Computed values

Calculations on hexagonal WC (P-6m2) (+2.25% biaxial strain parallel to (10-10)) with PBE (remark: without LO-TO splitting) yield a highest phonon wavenumber at q = 0 (without LO–TO splitting) of 578 1/cm. Calculations on tetragonal ScAlN2 (P4/nmm) with AM05 (remark: doubtful: the gap is so narrow that the bands may be crossed or inverted) yield a computed energy band gap of 0.14 eV. Calculations on trigonal ZrNbCN (P3m1) with PBEsol yield an atomic volume of 11.4 Å³ per atom. With PBE, we obtain for Ni3CdN (Pm-3m) (+1% biaxial strain in the (001) plane) an atomic volume of 11.7 Å³ per atom. When unstrained Ni3CdN (Pm-3m) is measured, the volume is 11.40 Å³/atom (diffraction).